Q: What does r2SCAN give for BN in P-6m2, No. 187 (biaxially strained by -1.5% in the (0001) plane) (remark: doubtful)?
A: The hole conductivity effective mass (directional harmonic mean) is 0.928 m_e.

Task: estimate the PBEsol result for ZnOsO4 in P2/c, No. 13.
Answer: lowest ω_opt(Γ) (< 0 if imaginary) 115.0 cm⁻¹

Q: What does PBEsol give for HgBe2S3 in P3m1, No. 156?
A: The elastic modulus C13 is 49.92 GPa, the elastic modulus C33 is 190.9 GPa, the elastic modulus C44 is 35.86 GPa, the ν (Hill average) is 0.289, the aggregate compressional wave velocity VP is 5.074 km/s and the polycrystalline shear wave velocity is 2.766 km/s.

Q: What does PBEsol give for rocksalt LiI?
A: The average volume per atom is 26 A^3/atom.
In the lab, LiI (Fm-3m) shows a volume of 27.00 Å³/atom (diffraction).

Task: estimate the PBE result for ordered Sc0.5Al0.5N in P4/nmm, No. 129 (remark: doubtful: it includes the strain energy of another functional's geometry).
Answer: formation energy from the elements -1.5 eV atom⁻¹

Task: estimate the PET-OMAD-S (machine-learned potential) result for LaNi2Ge2 in I4/mmm, No. 139.
Answer: average volume per atom 17 A^3/atom

Task: estimate the PBEsol result for B11 ZrAg in P4/nmm.
Answer: formation energy from the elements -0.2 eV atom⁻¹

Task: estimate the GLLB-SC result for 3C-SiC in F-43m (+3% biaxial strain in the (110) plane).
Answer: electron band mass 0.31 m_e
In experiments on unstrained SiC (3C, F-43m), the electron mass is 0.32 m_e (conductivity).

Task: estimate the LDA result for CdCl2-type CdBr2.
Answer: calculated Eg^dir 2.595 eV
When it is measured, the band gap is 4.47 eV.

Task: estimate the PBEsol result for InGa2AlP4 in I-42m.
Answer: ΘD (elastic) 402.8 K

Q: What does PBEsol give for cubic AlN in F-43m, No. 216?
A: The Voigt–Reuss–Hill shear modulus is 119.0 GPa, the Young's modulus (Voigt–Reuss–Hill average) is 298.4 GPa, the elastic modulus C11 is 287.5 GPa, the elastic modulus C12 is 158.5 GPa, the elastic modulus C44 is 179.3 GPa and the highest zone-center phonon frequency of the computed cell is 705.0 cm⁻¹.
In the lab, AlN (P63mc) shows a shear modulus of 131 GPa. In the lab, AlN (hexagonal, P63mc) shows a Young's modulus of 350 GPa (ceramic).

Task: estimate the SevenNet-0 (machine-learned potential) result for PtS in P4_2/mmc, No. 131 (+1% [001] uniaxial strain).
Answer: energy difference ΔE with respect to the unstrained lattice 0.741 meV/atom and σ_uniaxial (tensile > 0) 1.273 GPa